Within r2SCAN, ScInN (P3̄m1) is found to have an average volume per atom of 19.4 A^3/atom. Within r2SCAN with spin-orbit coupling in second variation, Mn₄FeSiB₂ (I4/mcm) is found to have an orbital moment mL of the most magnetic atom calculated with r²SCAN of 0.012 μ_B. ScPtAs (Pnma) was studied in r2SCAN+rVV10, where its bulk modulus K equals 153 GPa. Within r2SCAN, Fe₉Sn (Cmmm) is found to have a formation energy of 0.03 eV/atom. Be₂(BO₃)(NO₃) (Ama2) was studied in r2SCAN+rVV10, where its computed energy gap equals 4.30 eV. Within r2SCAN, LaZnPO (P4/nmm) is found to have a net spin moment of 0.00 μB per atom. Na₃PbSe (R3̄m) was studied in r2SCAN+rVV10, where its ρ equals 4.24 g/cm3, its decomposition energy (negative if stable) equals 46 meV per atom, its atomisation energy per atom equals 2.65 eV/atom and its D(EF) equals 0.01 per eV per atom. Si₃BP₅ (Cm) was studied in r2SCAN+rVV10, where its ρ equals 2.36 g/cm3, its decomposition energy (negative if stable) equals 70 meV per atom and its atomisation energy per atom equals 4.45 eV/atom. Within r2SCAN, LiBa₂BrO₆ (Fm3̄m) is found to have a formation energy of -1.57 eV/atom. CaPt₃P₂F₂ (C2/m) was studied in r2SCAN, where its ρ equals 9.64 g/cm3, its decomposition energy (negative if stable) equals 93 meV per atom, its atomisation energy per atom equals 5.30 eV/atom and its D(EF) equals 0.24 per eV per atom. Within r2SCAN+U, KCuCl3 (Pnma) is found to have an average volume per atom of 24.1 A^3/atom. As measured, KCuCl3 (P21/c) has a volume of 24.06 Å³/atom (diffraction). Within r2SCAN+rVV10, K₃P (P6₃/mmc) is found to have a formation energy of -0.36 eV/atom. VSb₂ (I4/mcm) was studied in r2SCAN, where its bulk modulus K equals 71 GPa. Within HSE06, Al2Ge2O7 (P-1) is found to have a computed minimum direct energy gap of 5.35 eV. Within r2SCAN+U, Fe2AlCrO6 (Pna21) is found to have a highest magnetic moment on any atom of 3.85 μ_B, a net magnetization of 0.00 T and an energy of the lowest non-ferromagnetic order relative to the ferromagnetic state of -144 meV per magnetic atom. CoNb₈Si₂Te₈ (Pccm) was studied in r2SCAN+rVV10, where its highest magnetic moment on any atom equals 1.81 μ_B, its net magnetization equals 0.00 T, its unsigned degree of spin polarisation at EF equals 0.00 % and its energy of the lowest non-ferromagnetic order relative to the ferromagnetic state equals -15 meV per magnetic atom. Within r2SCAN, LiCa6Ni3O12 (C2) is found to have a net spin moment of 0.00 μB per atom. Within r2SCAN, Fe4Ru3Ga (R-3m) is found to have an average volume per atom of 12.9 A^3/atom. Within r2SCAN+rVV10, BiPd₂ZrS₆ (Pm) is found to have an average volume per atom of 21.7 A^3/atom. Within r2SCAN, Mn₂Pd₃S₆ (Im3̄m) is found to have an average volume per atom of 21.1 A^3/atom. Within r2SCAN+rVV10, SbTe₃ (Im3̄m) is found to have a ρ of 6.68 g/cm3, a decomposition energy (negative if stable) of 123 meV per atom, an atomisation energy per atom of 2.53 eV/atom and a D(EF) of 0.53 per eV per atom. Within r2SCAN+U, NiCr₂ZrO₆ (P2/c) is found to have a highest magnetic moment on any atom of 2.40 μ_B, a net magnetization of 0.00 T and an energy of the lowest non-ferromagnetic order relative to the ferromagnetic state of -28 meV per magnetic atom. Within r2SCAN, Sr₂ZnSiS₅ (Pnma) is found to have an average volume per atom of 23.5 A^3/atom. Within r2SCAN, CaTi₅Ag (P6/mmm) is found to have a net spin moment of 0.00 μB per atom.